First-principles data

Ge3Hf3N8 in P-6 was studied in PET-OMat-S (machine-learned potential), where its softest optical mode frequency at q = 0 (negative if unstable) equals -150.6 cm^-1.
TaNbSb2O10 in Pm was studied in vdW-DF-C09, where its effective mass of electrons equals 0.45 mₑ.
Within PBEsol, Li2Sn2C3 (lithium tin carbide) in R3m ((0001) biaxial strain, ε = +1.6%) is found to have a unit-cell parameter a of 3.549 Å, a lattice constant c of 27.35 Å, a theoretical density of 4.799 g/cm3, a mean nearest-neighbor separation of 2.165 Å, a shortest bond length from Li to its first coordination sphere of 2.139 Å and a d_max from Li to its first coordination shell of 2.470 Å.
Within PBEsol, BaLi2S2 (barium lithium sulfide) in P-3m1 is found to have a theoretical direct gap Eg,dir of 2.961 eV.
Within r2SCAN, BaSrHfTiO6 in Cm (uniaxial [001] strain of +1%) is found to have a cell volume per atom of 13.3 Å³ per atom.
HfZrSi2O8 in P-4m2 was studied in SevenNet-0 (machine-learned potential), where its ΔEf equals -2.60 eV/atom.
Within PBE, wurtzite ZnS in P63mc (+1% biaxial strain in the (10-10) plane) is found to have a cell volume per atom of 20.5 Å³ per atom. Experiment gives unstrained ZnS (P63mc) a volume of 19.81 Å³/atom (diffraction).
Within PBE+D3(BJ), LiInBr2I2 in P2/m is found to have a shortest bond length from I to its first coordination sphere of 2.929 Å and a d_max from I to its first coordination shell of 2.950 Å.
Within PBEsol, Mg2NF in R3m is found to have a ΔEf of -1.52 eV/atom.
GeSiN2O in Cm (uniaxial [010] strain of +1.5%) was studied in PET-OMAD-S+D3(BJ) (machine-learned potential), where its elastic strain energy equals 1.769 meV per atom and its axial stress under uniaxial loading (tensile positive) equals 2.967 GPa.
Sr2OBr2 in Cmmm was studied in PBE, where its effective mass of electrons equals 0.33 mₑ.
Within LDA, PbCdI4 (lead cadmium iodide) in P3m1 ((0001) biaxial strain, ε = +2.4%) is found to have a theoretical direct gap Eg,dir of 1.838 eV.